With SOGGA, we obtain for a (010) slab of V$_{9}$W [P2$_{1}$/m] (4.2 Å thick layer) (remark: doubtful: it includes the strain energy of another functional's geometry) an E$_{surf}$ of 2.94 J m-2. Calculations on a (11$\bar{2}$0) slab of Au$_{3}$Ag$_{2}$In$_{4}$ [P3m1] (6.7 Å thick layer) with hybrid DFT (HSE06) (remark: doubtful) yield a N(E) within ~0.2 eV of E$_{F}$ of 0.389 states/eV per atom. With DFT-PBEsol, we obtain for Y2VAsO8 [I-4] a polycrystalline transverse sound velocity of 3.582 km s⁻¹ and an elastic-constant Debye temperature T$_{D}$ of 527.2 K. Calculations on a (100) slab of Sr$_{2}$IrNiO$_{6}$ [I4/m] (8.2 Å thick layer) with DFT (r2SCAN) yield a magnetization M of 0.38 μB/atom. With DFT-PBEsol, we obtain for a substitutional tellurium impurity at the sulfur site in Pt$_{2}$AgS$_{4}$ [I4$_{1}$/amd] (1 out of 16) a substitutional energy of 0.35 eV. Calculations on a neutral oxygen vacancy (next to 2 Bi and 1 Pt) in NiPtBi$_{2}$O$_{8}$ [P2/m] (supercell size: 24 atoms, reference: pure elements) with DFT-PBEsol (remark: doubtful) yield a formation energy of 1.70 eV. Calculations on a (110)-oriented slab of RhPt$_{4}$ (film thickness ~9 Å, {210}-oriented with respect to the parent cubic axes, Co in place of the outermost Pt) with PBEsol+SOC yield an electron work function of 4.78 eV. With DFT (r2SCAN), we obtain for P substituting for O in cubic ReO3 [Pm-3m] (1 in 24) (remark: doubtful) a substitutional energy of 4.84 eV. With WC, we obtain for Ti$_{2}$Mo$_{2}$Ru [I4/mmm] a N(E) within ~0.2 eV of E$_{F}$ of 0.496 states/eV per atom. With r²SCAN+rVV10, we obtain for a neutral chromium-on-nitrogen antisite in Cr$_{3}$N [P312] (N-rich environment, 24 atoms per supercell) (remark: doubtful: it includes the strain energy of another functional's geometry) a formation energy of 5.82 eV. Calculations on a neutral platinum vacancy (site 1 of 5) in Pt$_{5}$Cu$_{3}$ [P1] (24 atoms per supercell) with DFT (r2SCAN) yield an avg. 1NN radial relaxation around the defect (+ outward, − inward) of -0.051 angstrom and a maximum change in position of a host atom of 0.093 angstrom. Calculations on Sc$_{5}$SiSe$_{2}$S$_{2}$ [C2/m] with SCAN yield a N(E) within ~0.4 eV of E$_{F}$ of 0.437 states/eV per atom. Calculations on a neutral nickel vacancy in SrNi$_{2}$V$_{2}$O$_{8}$ [R$\bar{3}$] (52 atoms per supercell) with DFT (r2SCAN) yield an avg. 1NN radial relaxation around the defect (+ outward, − inward) of 0.148 angstrom and a maximum change in position of a host atom of 0.178 angstrom. Calculations on a neutral magnesium-on-platinum antisite (site 3 of 5) in Mg$_{3}$Pt$_{12}$Ag [P4/mmm] (supercell size: 32 atoms, reference: pure elements) with hybrid DFT (HSE06) (remark: doubtful: it includes the strain energy of another functional's geometry) yield a formation energy of -0.90 eV. Calculations on a (100) slab of Al$_{4}$PAs$_{2}$Sb [I$\bar{4}$2m] (5.7 Å thick layer) with DFT (LDA) yield an electron affinity of 5.22 eV. Calculations on a (100) slab of Cu$_{8}$Al [I4/mmm] (7.6 Å thick layer) with TM (remark: doubtful) yield a N(E) within ~0.2 eV of E$_{F}$ of 0.302 states/eV per atom. With DFT (LDA), we obtain for a free-standing 2D crystal of In$_{2}$Ga$_{4}$Te$_{5}$Se [Cm] (1L) (remark: doubtful) an electron affinity of 3.68 eV. With DFT-PBEsol, we obtain for cobalt chromate (CoCrO$_{4}$) [Cmcm] a volume per atom of 10.4 A^3/atom. Experimentally, it has a volume of 11.92 Å³/atom (diffraction). Calculations on the (11-20) surface of SrMg2F6 [P-31m] (10.5 Å film) with hybrid DFT (HSE06) yield an IP of 9.91 eV. Calculations on the (010) surface of Sc6Te3SeS2 [C2/m] (17.4 Å film) with DFT (r2SCAN) yield a calculated electronic band gap of 0.00 eV. Calculations on NbRuRhPt [Pmmm] with r²SCAN+SOC yield a N(E) within ~0.4 eV of E$_{F}$ of 0.563 states/eV per atom. Calculations on a (110)-oriented slab of Sr$_{2}$Ni$_{3}$ (≈9 Å thick, Sr → Ca substitution at the outermost Sr sites) with DFT-PBEsol yield a N(E) within ~0.2 eV of E$_{F}$ of 0.972 states/eV per atom. With r²SCAN+rVV10, we obtain for Al substituting for Ge in Pd6Ge2As [P31m] (1 in 12) (remark: doubtful: it includes the strain energy of another functional's geometry) a substitutional energy of -1.09 eV. With DFT (r2SCAN), we obtain for calcium metaniobate (CaNb$_{2}$O$_{6}$) [P$\bar{3}$1m] a volume per atom of 13.3 A^3/atom. When CaNb2O6 (Pbcn) is measured, the volume is 12.41 Å³/atom (diffraction).